DFT results

## Ba2Cu2PtO6 (space group Cm)
r2SCAN+U results
volume: 14.4 Å³ per atom

## Ti3Sb2 (space group Pnma)
r²SCAN results
volume: 20.1 Å³ per atom

## Ga2Se3 (space group C2/m)
r2SCAN+rVV10 results
volume: 25.1 Å³ per atom
measured: Ga2Se3 (Cc): volume 24.56 Å³/atom (diffraction)

## Ti6CuGa5 (space group Cmmm)
r²SCAN results
volume: 15.3 Å³ per atom

## Mn6AlSi (space group P4/mmm)
r²SCAN results
volume: 13.1 Å³ per atom

## Cs3AcU2S9 (space group P-3m1)
r2SCAN+rVV10 results
volume: 30.5 Å³ per atom

## CrNi9Sb2 (space group P4/mmm)
r²SCAN results
volume: 12.1 Å³ per atom

## LaIn4 (space group Imma)
r²SCAN results
volume: 26.7 Å³ per atom

## CdTe (space group P42/mnm)
r2SCAN+rVV10 results
volume: 36.4 Å³ per atom
measured: CdTe (F-43m): volume 34.01 Å³/atom (diffraction)

## Tl2TiBrCl5 (space group I4mm)
r2SCAN+rVV10 results
volume: 26.2 Å³ per atom

## Pu2TeF4 (space group R-3m)
r²SCAN results
volume: 17.1 Å³ per atom

## Na7US6 (space group R3)
r²SCAN results
volume: 24.0 Å³ per atom

## MgAg5Ga6 (space group C2/m)
r²SCAN results
volume: 17.4 Å³ per atom

## TeAt (space group C2/m)
r2SCAN+rVV10 results
volume: 40.5 Å³ per atom

## Na2Ag(CO3)2 (space group P21/c)
r²SCAN results
volume: 12.6 Å³ per atom

## Ca2YHfBi4 (space group P2/m)
r2SCAN+rVV10 results
volume: 30.8 Å³ per atom

## Sr2Mg4Au3In (space group P-4m2)
r²SCAN results
volume: 24.6 Å³ per atom

## Ba4AgTlI2 (space group P2/m)
r2SCAN+rVV10 results
volume: 43.6 Å³ per atom

## CsK6O2 (space group P-31m)
r2SCAN+rVV10 results
volume: 55.1 Å³ per atom

## Ba6IrCu2 (space group Pnnm)
r²SCAN results
volume: 45.8 Å³ per atom

## TiPdCu (space group I4mm)
r²SCAN results
volume: 14.2 Å³ per atom

## Ba2MgF6 (space group P-3m1)
r²SCAN results
volume: 14.3 Å³ per atom

## RuIrP (space group F-43m)
r²SCAN results
volume: 14.1 Å³ per atom

## Ba2Ag3AuIn4 (space group P-4m2)
r²SCAN results
volume: 26.9 Å³ per atom